Calculated properties

Formula  Space group  System  Theory  Remark  Result  measured
RaGeSi5N8  Pmn2_1  -  HSE06  -  theoretical energy band gap 3.80 eV  -
SrZn3O4  P2/c  -  r2SCAN+rVV10  -  theoretical smallest valence-to-conduction band separation at the same k-point 2.14 eV  -
La$_3$GeTe$_2$  Immm  -  r2SCAN+D4  -  ΔH$_f$ -1.65 eV atom⁻¹  -
BaSc$_4$Ru$_3$Sb  P4/nmm  -  r2SCAN  -  shear modulus of elasticity 33 GPa; E-modulus 84 GPa  -
Mg$_2$ZrO$_4$  P4$_1$22  -  r2SCAN  -  net magnetic moment μ 0.00 μB/atom  -
chromium ditelluride (CrTe$_2$)  P$\bar{3}$m1  -  r2SCAN+rVV10  the magnetic order is undecided  maximum local magnetic moment 3.15 μ_B; magnetic polarization J 0.00 T; magnitude of the spin polarisation of the Fermi-level density of states 0.00 %; energy by which FM order is favored over the best competing order -21 meV per magnetic atom  CrTe2 (1T, P-3m1): saturation moment per atom = 1 μB (film, 5 K, approximate, 7 monolayers thick, MBE-grown, XMCD)
Ba$_{24}$Zr$_2$TaMoO$_{32}$  P4/mmm  -  r2SCAN  -  ΔH$_f$ -2.87 eV atom⁻¹  -
SnGeSi$_8$  I$\bar{4}$  -  HSE06  -  theoretical smallest valence-to-conduction band separation at the same k-point 1.77 eV; bandgap calculated with spin–orbit coupling (SOC) 1.07 eV  -
Zr$_{24}$N$_{31}$  Pm  -  r2SCAN  -  ΔH$_f$ -1.79 eV atom⁻¹  -
Al2CrTe4  P-3m1  (0001) surface  r2SCAN+rVV10  -  specific surface energy 0.12 J/m2  -
SrCrN$_2$  P2$_1$/c  -  HSE06  -  theoretical smallest valence-to-conduction band separation at the same k-point 1.25 eV  -
CuZn$_2$AlSe$_4$  I$\bar{4}$2m  (0 0 1)-oriented surface  r2SCAN+rVV10  -  specific surface energy 0.70 J/m2  -
BaGe4O9  P-6c2  -  r2SCAN  -  ΔH$_f$ -2.08 eV atom⁻¹  -
LaThB$_4$C$_2$  R$\bar{3}$m  (11$\bar{2}$6)-oriented surface  r2SCAN  -  work function φ 2.94 eV  -
Zn$_2$TaN$_3$  Cmc2$_1$  -  DD-r2SCANH with spin-orbit coupling  -  DD-r²SCANH E$_g$(min. direct) − E$_g$(fundamental) 0.07 eV  -
BiFeCl$_4$  Pban  -  r2SCAN  -  maximum local magnetic moment 3.42 μ_B; magnetic polarization J 0.00 T; energy by which FM order is favored over the best competing order -2 meV per magnetic atom  -
TiGe$_2$O$_6$  Pbcn  (3 1 1)-oriented surface  r2SCAN  -  specific surface energy 1.23 J/m2  -
(VO)$_2$(SeO$_3$)$_3$  P2$_1$/c  -  r2SCAN  -  mass density 3.86 g/cm³; formation energy ΔE$_{cp}$ relative to the most competing phases 0 meV per atom; cohesive energy (E$_{coh}$) 4.50 eV atom⁻¹  -
Zr$_3$WC$_4$  Cmmm  -  r2SCAN  -  shear modulus of elasticity 195 GPa; E-modulus 471 GPa  -
infinite-layer SrFeO$_2$  -  -  r2SCAN+U  -  mass density 5.25 g/cm³; formation energy ΔE$_{cp}$ relative to the most competing phases 26 meV per atom  -
Ag$_2$WSe$_4$  I$\bar{4}$2m  -  r2SCAN  -  mass density 6.00 g/cm³; formation energy ΔE$_{cp}$ relative to the most competing phases 44 meV per atom; cohesive energy (E$_{coh}$) 3.69 eV atom⁻¹  -
Mg$_3$Zn$_7$F$_{20}$  Cmmm  (1 1 0)-oriented surface  r2SCAN  -  specific surface energy 0.72 J/m2  -
AgGa$_5$Se$_8$  P1  -  HSE06  -  theoretical smallest valence-to-conduction band separation at the same k-point 1.70 eV; bandgap calculated with spin–orbit coupling (SOC) 1.64 eV  -
clinopyroxene CaZnGe2O6  C2/c  -  r2SCAN  -  mean atomic volume 11.9 Å^3/atom  volume = 12.01 Å³/atom (298 K, diffraction)